As measured, Al2PtLi (Fm-3m) has a volume of 13.44 Å³/atom (diffraction). We ran DFT-LDA on Al2PtLi (Fm-3m, no. 225) and found that its volume is 13 A^3/atom.
When Al3RuTa2 (R-3m, no. 166) is calculated with rev-vdW-DF2, the electronic density of states near the Fermi level (within about 0.2 eV) is 0.753 states/eV per atom.
We ran r²SCAN on Sc4TiNbIn6 (I4/mmm) and found that its lowest ω_opt(Γ) (< 0 if imaginary) is 70.63 cm⁻¹.
We ran GFN1-xTB (tight binding) on zinc-blende aluminum phosphide (F-43m, no. 216) (+2% uniaxial strain along [110]) and found that its volume is 22 A^3/atom.
We ran SevenNet-0 (machine-learned potential) on CdMg3S4 (R3m) (at 0.5 GPa) and found that its lowest ω_opt(Γ) (< 0 if imaginary) is 46.93 cm⁻¹.
We ran r²SCAN on RbK2TlBr4 (P2/m) (+1.2% biaxial strain in the (001) plane) and found that its unit-cell edge length a is 8.290 Å, its b-axis lattice constant is 4.791 Å, its c-axis length is 8.146 Å, its D_calc is 3.752 g/cc, its average nearest-neighbour interatomic distance is 3.334 Å and its minimum first-shell distance around Rb is 3.420 Å.
When GaZn2CaSi (I-4m2, no. 119) is calculated with GGA-PBEsol, the lowest ω_opt(Γ) (< 0 if imaginary) is 84.81 cm⁻¹, the phonon contribution to the basal-plane electrical resistivity at 300 K is 10.21 uOhm cm, the phonon-limited electrical resistivity ρc at 300 K is 72.20 uOhm cm, the electron-phonon coupling parameter is 0.375 and the electron mean free path λ (300 K) is 11.59 nm.
We ran HSE on BiSn6Au3Sb2 (C2/m, no. 12) and found that its volume is 26 A^3/atom.
When In2Ga4N4SbP (Cm, no. 8) is calculated with PET-OMat-S (machine-learned potential), the elastic Debye temperature θD is 349.7 K.
We ran TM on Sr2TiRuO6 (I4/m) and found that its net spin moment is 0.2 μB/atom.
We ran r2SCAN+D3(BJ) on PtN2O2 (R-3m, no. 166) (at 2 GPa) and found that its volume is 13 A^3/atom.
We ran MACE-MPA-0 (machine-learned potential) on Co2WTa3 (Fmm2, no. 42) (+0.75% biaxial strain in the (001) plane) and found that its strain energy per atom is 1.619 meV/atom and its mean in-plane stress (negative in compression) is 2.282 GPa.
When SnTaSe2 (P-6m2, no. 187) (-0.75% uniaxial strain along [1-100]) is calculated with MACE-MPA-0 (machine-learned potential), the strain energy per atom is 0.424 meV/atom and the σ (uniaxial, tension positive) is -0.751 GPa.
We ran PET-OMat-S (machine-learned potential) on Al4CdAs4S (R3m, no. 160) and found that its C44 is 29.99 GPa, its Poisson's ratio from the Hill-averaged bulk and shear moduli is 0.270, its longitudinal acoustic velocity (polycrystalline average) is 5.351 km/s, its polycrystalline shear wave velocity is 3.005 km/s and its elastic Debye temperature θD is 345.3 K.
We ran PET-MAD-S 1.6+D3(BJ) (machine-learned potential) on beta-cristobalite-type GeO2 (I-42d) (+1.2% uniaxial strain along [001]) and found that its strain energy per atom is 0.234 meV/atom and its σ (uniaxial, tension positive) is 0.408 GPa.
When Al3In2P4Sb (R3m, no. 160) (-1% biaxial strain in the (11-20) plane) is calculated with r2SCAN+D3(BJ), the strain energy per atom is 2.299 meV/atom and the mean in-plane stress (negative in compression) is -1.542 GPa.